First-principles data

compound & symmetry & case & theory & remark & result & measured \\
\hline
FeNbSb & F-43m & under 3 GPa pressure & GW (G0W0@PBE) & - & calculated bandgap 0.35 eV & FeNbSb (F-43m) at ambient pressure: band gap = 0.51 eV (at an unstated temperature, from high-temperature transport measurements) \\
HfZr3N4 & P-6m2 & - & r2SCAN & - & DOS within ~0.2 eV of EF 0.285 states/eV per atom; modulus of rigidity (Hill average) 161.5 GPa; modulus of elasticity (Hill average) 402.2 GPa; C11 517.1 GPa; C12 146.4 GPa; C13 121.7 GPa & - \\
AlCuPt & P3m1 & - & AM05 & - & V/N 13.8 Å^3/atom & - \\
WPtGe2 & Fm-3m & - & PET-MAD-S 1.6 (machine-learned potential) & - & modulus of rigidity (Hill average) 70.40 GPa; modulus of elasticity (Hill average) 189.8 GPa; C11 346.0 GPa; C12 139.5 GPa; C44 54.23 GPa; νH 0.348 & - \\
B6P & R-3m & (0001) biaxial strain, ε = +2.4% & PBEsol & - & lowest q = 0 optical phonon frequency ν_opt (minus sign if imaginary) 320.6 1/cm; lattice thermal conductivity (κxx + κyy + κzz)/3 at 300 K 155.8 W/(m·K); lattice contribution to the thermal conductivity normal to the c axis at 300 K 159.3 W/(m·K); c-axis κ_lat at 300 K 148.8 W/(m·K); mean κ_lat of the monoisotopic crystal at T = 300 K 172.2 W/(m·K) & unstrained B6P (R-3m): thermal conductivity = 38 W/(m K) (polycrystal, 298 K, impure oligocrystalline sample); unstrained B6P (boron carbide type, R-3m): thermal conductivity = 38 W/(m K) (polycrystal, 300 K) \\
GaSrSiH & P3m1 & - & PBEsol on HSE06 bands with spin–orbit coupling & - & directionally averaged electron mobility at 300 K 250.4 cm²/Vs; in-plane (basal) electron mobility at 300 K 323.0 cm²/Vs; electron mobility (∥ c, 300 K) 105.3 cm²/Vs; μh (300 K, directional average) 249.4 cm²/Vs; in-plane (ab) hole mobility at 300 K 271.5 cm²/Vs; hole mobility parallel to c at T = 300 K 205.3 cm²/Vs & - \\
NaTl-type InNa & - & - & PET-OMat-S (machine-learned potential) & - & modulus of rigidity (Hill average) 9.32 GPa; modulus of elasticity (Hill average) 24.43 GPa; C11 27.09 GPa; C12 18.77 GPa; C44 15.84 GPa; νH 0.311 & - \\
rutile GeO2 & - & (001) biaxial strain, ε = +1.5% & PBE+D3(BJ) & - & strain energy Es 4.176 meV atom⁻¹; average in-plane stress (σxx + σyy)/2 (tensile > 0) 4.427 GPa & - \\
B3 AlAs & - & under 2 GPa pressure & r2SCAN & - & harmonic mean of the directional hole effective masses 0.274 m_0 & - \\
Sn5Si3 & P-43m & - & PBEsol & - & density 4.887 g/cm3; average nearest-neighbor distance ⟨dNN⟩ 2.638 Å; unit-cell edge length a 6.130 Å; mean separation ⟨d⟩ between tin and its 4 closest neighbors 2.677 Å; mean separation ⟨d⟩ between silicon and its 4 closest neighbors 2.621 Å & - \\
γ-TiAl & P4/mmm & +3% biaxial strain in the (001) plane, other dimensions held & PBEsol & - & DOS within ~0.2 eV of EF 0.945 states/eV per atom; ⟨vF⟩ 3.599 10⁵ m/s; directionally averaged bare plasma frequency 4.684 eV; ħω_p,ab 4.844 eV; Drude plasma energy ħω_p along the c axis 4.346 eV; direction-averaged ρλ 9.107 10⁻¹⁶ Ω m² & - \\
PtHfSi & F-43m & (111) biaxial strain, ε = +0.75% & SevenNet-l3i5 (machine-learned potential) & - & strain energy Es 1.133 meV atom⁻¹; average in-plane stress (σxx + σyy)/2 (tensile > 0) 1.282 GPa & - \\
NaSbF6 & Fm-3m & [111] axis strained uniaxially by +3% & HSE06@PBE & - & calculated direct gap Eg,dir 7.693 eV & - \\
NbTa2B6 & R-3m & - & PET-OMAD-S (machine-learned potential) & - & incompressibility 264 GPa & - \\
ordered Mg0.5Zn0.5O & P3m1 & - & LDA & - & formation energy from the elements -2.32 eV atom⁻¹ & - \\
wurtzite AlP & P63mc & - & PBEsol & - & calculated direct gap Eg,dir 2.313 eV & AlP (zincblende, F-43m): smallest direct gap = 3.62 eV (298 K) \\
L12 Al3Hf & - & - & PBEsol & - & ρ(300 K) 7.7 micro-ohm cm & Al3Hf (I4/mmm): resistivity = 16.8 μΩ cm (293 K) \\
shandite-type Sn2Ni3S2 & - & (0001) biaxial strain, ε = +0.75% & LDA & - & DOS within ~0.2 eV of EF 0.496 states/eV per atom; strain energy Es 0.745 meV atom⁻¹; average in-plane stress (σxx + σyy)/2 (tensile > 0) 1.122 GPa & - \\
hexagonal PdTe & - & (0001) biaxial strain, ε = +0.75% & PBEsol & - & DOS within ~0.2 eV of EF 0.508 states/eV per atom; ⟨vF⟩ 5.870 10⁵ m/s; directionally averaged bare plasma frequency 6.045 eV; ħω_p,ab 5.539 eV; Drude plasma energy ħω_p along the c axis 6.947 eV; direction-averaged ρλ 9.329 10⁻¹⁶ Ω m² & - \\
YScN2 & R3m & - & PBEsol & - & calculated direct gap Eg,dir 2.179 eV & - \\
ordered PbTe0.5S0.5 & P4/mmm & - & LDA & doubtful: the cell and its end members may not have kept one structure & mixing enthalpy with respect to Fm-3m PbTe and Fm-3m PbS 87.64 meV atom⁻¹ & - \\
RuCu2Al3 & P4/mmm & - & PBEsol & - & V/N 13.0 Å^3/atom & - \\
beta-NaN3 & - & under 7.5 GPa pressure & LDA & - & V/N 11.2 Å^3/atom & - \\
diamond cubic Si & Fd-3m & under 3 GPa pressure & LDA & - & mean high-frequency relative permittivity 13.25; direction-averaged n(0) 3.640; Δn (ne − no) 0.000 & Si (Fd-3m) at ambient pressure: electronic permittivity = 12 (rounded value), refractive index = 3.4524 (at 2000 nm) \\